Co3NiCu2 in Cm, No. 8, uniaxially strained by +1% along [010]; DFT-PBE; magnetic moment 0.92 μB/atom
RbCrMo2O8 in P-3, No. 147; PBE+U; V/N 18.3 Å3/atom
NaGa4 in I4/mmm, No. 139, ε_biax = -2.4% in the (001) plane; DFT-PBEsol; V/N 19.1 Å3/atom; vs expt.: unstrained NaGa4 (I4/mmm): volume 20.17 Å³/atom (diffraction)
Ga5AlAs6 in P3m1, No. 156, ε_biax = -2.4% in the (0001) plane; DFT-PBEsol; cell length a 3.911 Å; lattice parameter c 19.83 Å; density ρ 5.216 g/cm^3; mean NN distance 2.416 Å; shortest As–X distance (X in the first shell) 2.415 Å; longest As–neighbour distance in the first coordination sphere 2.455 Å
SnSiGe2 in R3m, No. 160; DFT-PBEsol (remark: doubtful); average DOS within approximately ±0.2 eV of the Fermi level 0.053 states/eV per atom
LaSc2RuO6 in R3, No. 146; DFT-r2SCAN; magnetic moment 0.10 μB/atom
CdHgMn2S4 in P3m1, No. 156; optB88-vdW (remark: not the ground state); E_form -0.62 eV per atom
InGaAlN3 in P3m1, No. 156; PET-OMat-S (machine-learned potential); bulk modulus B 153 GPa